compound	space group	system	measured	functional	mean atomic volume [Å³/atom]
Gd2S3-type yttrium(III) oxide	-	-	Y2O3 (Ia-3): volume 14.89 Å³/atom (diffraction)	DFT (PBEsol)	12.5
Ga6AlInAs7Sb	Cm, monoclinic	-	-	DFT (PBEsol)	24.2
Mg4Nb2O9 (magnesium niobium oxide)	P321, trigonal	P321 ordering, 50% unlike pairs	Mg4Nb2O9 (P-3c1): volume 10.79 Å³/atom (diffraction)	DFT (PBEsol)	11.1
orthorhombic molybdenum(VI) fluoride	-	+0.75% uniaxial strain parallel to [001]	unstrained MoF6 (Pnma): volume 14.84 Å³/atom (diffraction)	PET-OMat-S+D3(BJ) (machine-learned potential)	14.9
V6CrFe	Cmmm	at 5 GPa	-	DFT (PBEsol)	12.0
Li3AgSc4Se8	P-3m1	-	-	mBEEF	21.1
TiPSe	Immm, orthorhombic	-	-	DFT (PBEsol)	16.1
TiNbC	P-3m1	P-3m1 order with 12% unlike pairs	-	PET-OMat-S (machine-learned potential)	13.8
SnTe3 (tin telluride)	P4/nmm, tetragonal	initial space group P4/nmm	-	vdW-DF-cx	31.3
Na2La2SbCl5	I4/mmm, tetragonal	at 0.5 gigapascals	-	PBEsol+D3(BJ)	30.7
intermetallic CoNiAgCu	Pmm2, orthorhombic	-	-	DFT (PBEsol)	12.3
Ti6Si2BC	C2/m	+2% biaxial strain in the (001) plane	-	DFT (PBEsol)	13.9